Calculated properties

- NbCrN in P4/nmm, +1.6% biaxial strain in the (100) plane: MN12-SX density of states within about 0.2 eV of the Fermi level 0.278 states/eV per atom
- AlFe2B2 MAB phase, +5.4% shear strain between [100] and [001]: r²SCAN density of states within about 0.2 eV of the Fermi level 0.142 states/eV per atom, spin polarisation near the Fermi level 64.08 %, largest spin moment on one atom 1.602 μB [measured: unstrained AlFe2B2 (Cmmm): ordered moment = 1.3 μB (for Fe, 8 K, neutron powder diffraction)]